First-principles data

* 6H-ZnS: DFT-PBE lowest zone-centre optic mode frequency (negative when imaginary) 42.02 cm⁻¹, average ε∞ 5.928; vs experiment: ZnS (cubic, F-43m): electronic permittivity = 5.1 (298 K)
* γ-ZrH (P4_2/mmc), at 12 GPa: DFT-PBEsol lowest zone-centre optic mode frequency (negative when imaginary) 152.2 cm⁻¹
* SrSn2As2 (R-3m), +0.8% biaxial strain in the (0001) plane: revPBE+D3(BJ) lowest zone-centre optic mode frequency (negative when imaginary) 70.19 cm⁻¹
* aluminum gallium nitride (Al2GaN3) (P3m1): DFT-r2SCAN lowest zone-centre optic mode frequency (negative when imaginary) 95.21 cm⁻¹, average ε∞ 4.564, mean long-wavelength refractive index 2.136, birefringence Δn (ne − no) 0.036; vs experiment: Al2GaN3 (alloy, P63mc): refractive index = 2.211 (film, along c, prism coupling at 632.8 nm)